DFT results

Calculations on zinc metastannate (ZnSnO3) (R-3, no. 148) (at the lattice parameters of ZnGeO3) with GLLB-SC yield a calculated Eg (direct) of 3.917 eV. Measurements on unstrained ZnSnO3 (R-3) find a band gap of 3.7 eV (powder, optical absorption).
With revTPSS, we obtain for Al7P3As2Sb2 (R3m, no. 160) a harmonic average of the effective mass of holes over crystal directions of 0.280 m_0.